Calculated properties

Zr3Te2S (space group No. 155), +1.6% biaxial strain in the (0001) plane / BLYP / V/N 24.1 A^3/atom
AuNiPdSn (space group No. 156), -3% biaxial strain in the (11-20) plane / PBE / V/N 18.4 A^3/atom
RuIr2NbO8 (space group No. 35) / CHGNet 0.3.0 (machine-learned potential) / V/N 11.3 A^3/atom
TaMo2 (space group No. 139) / EAM (force field) / V/N 16.3 A^3/atom
RuCoAl (space group No. 63), +3% biaxial strain in the (001) plane / PBEsol / V/N 13.0 A^3/atom
rocksalt zinc(II) sulfide (space group No. 225) / PET-OMat-S (machine-learned potential) / V/N 16.7 A^3/atom; vs expt.: ZnS (P63mc): volume = 19.81 Å³/atom (diffraction)
Mg6SnS4Te3 (space group Immm) / PBEsol / V/N 22.1 A^3/atom
GeSi3C3Sn (space group No. 156), +1.2% biaxial strain in the (11-20) plane / PET-OMat-S (machine-learned potential) / V/N 14.5 A^3/atom
rocksalt lead(II) telluride (space group No. 225) / MACE-MPA-0 (machine-learned potential) / V/N 35.4 A^3/atom; vs expt.: volume = 33.60 Å³/atom (diffraction)
YTiZr2 (space group No. 156), -0.5% biaxial strain in the (0001) plane / PET-OMAD-S (machine-learned potential) / V/N 22.5 A^3/atom
ordered Sn0.25Si0.5Ge0.25O2 (space group No. 3) / PBEsol / V/N 9.1 A^3/atom
InGa5N6 (space group No. 8) / GFN1-xTB (tight binding) / V/N 13.6 A^3/atom
ordered Ta0.5Nb0.5Te4 (space group No. 89) / LDA / V/N 28.6 A^3/atom
Pd3Ni3Mn2N2 (space group No. 99), -0.8% uniaxial strain along [001] / SevenNet-l3i5 (machine-learned potential) / V/N 12.5 A^3/atom
Ni2AlAs (space group Pmc21) / PET-OMat-S (machine-learned potential) / V/N 13.5 A^3/atom
scandium tantalate (space group No. 4) / PET-MAD-S 1.6 (machine-learned potential) / V/N 10.9 A^3/atom